DFT results

| compound | symmetry | case | functional | remark | highest phonon wavenumber at q = 0 (without LO–TO splitting) [cm-1] | observed |
|---|---|---|---|---|---|---|
| Bi₂Sb₂SSeTe₄ | No. 8 | - | r²SCAN+D3(BJ) | without LO-TO splitting | 220 | - |
| Ti₃Ir | No. 71 | - | HSE06 hybrid DFT | without LO-TO splitting | 301 | - |
| CsRbZnSe | No. 216 | on the lattice of CsRbZnTe | DFT (PBEsol) | without LO-TO splitting | 69 | - |
| BaInN | P4/nmm | - | r2SCAN meta-GGA | without LO-TO splitting | 573 | - |
| Nb₉Fe₂Ru | No. 12 | -1% biaxial strain in the (001) plane | r2SCAN meta-GGA | without LO-TO splitting | 275 | - |
| BSi2As | I-42d | +1.5% biaxial strain in the (001) plane | PBEsol+D3 | without LO-TO splitting | 745 | - |
| WAs₂ | No. 12 | +3% uniaxial strain along [010] | r2SCAN meta-GGA | without LO-TO splitting | 286 | - |
| Hg₂Br₃I | No. 8 | at 0.5 GPa | SevenNet-l3i5+D3(BJ) (machine-learned potential) | without LO-TO splitting | 212 | - |
| IrPt2Al2 | P-3m1 | - | DFT (PBEsol) | without LO-TO splitting | 363 | - |
| Ir₂Ni₂GeSi | No. 99 | - | r2SCAN meta-GGA | without LO-TO splitting | 437 | - |
| YRh₃B₂ | No. 191 | - | DFT (PBEsol) | without LO-TO splitting | 609 | - |
| MoNiAl2 | Fm-3m | +1% biaxial strain in the (001) plane | HSE03 | without LO-TO splitting | 327 | - |
| GaAl2BSb4 | P3m1 | - | DFT (PBEsol) | without LO-TO splitting | 527 | - |
| ThCr2Si2-type LaCo₂P₂ | - | at 6 GPa | DFT (PBEsol) | without LO-TO splitting | 401 | LaCo2P2 (I4/mmm) at ambient pressure: highest zone-centre phonon 347.6 cm⁻¹ (single crystal, Raman) |
| GaBP₂ | No. 156 | +1.5% biaxial strain in the (0001) plane | DFT (PBEsol) | without LO-TO splitting | 728 | - |
| PbGe₈Si₃ | No. 156 | +2.25% shear strain between [1-100] and [11-20] | SOGGA | without LO-TO splitting | 383 | - |
| Pb₅Se₄Te | No. 160 | - | PET-OMat-S (machine-learned potential) | without LO-TO splitting | 156 | - |
| TeBr3 | Cm | at 1.5 GPa | optB88-vdW | without LO-TO splitting | 213 | - |
| EuCu2Sn2 | C2/m | - | DFT (PBEsol) | without LO-TO splitting | 218 | - |
| Cs₂NaRhCl₆ | No. 164 | - | PET-OMAD-S (machine-learned potential) | without LO-TO splitting | 312 | - |
| 3R-MoSSe | R3m | at 4 GPa | rev-vdW-DF2 | without LO-TO splitting | 436 | MoSSe (Janus 2H-type monolayer, P3m1): highest zone-centre phonon 444 cm⁻¹ (monolayer, 10 K, Raman) |
| SrPdP | P63/mmc | - | DFT (PBEsol) | without LO-TO splitting | 317 | - |
| Ge₃C | No. 160 | - | DFT-LDA | without LO-TO splitting | 636 | - |
| SnSi3Ge6 | Cm | +3.38% shear strain between [010] and [100] | CAM-B3LYP | without LO-TO splitting | 419 | - |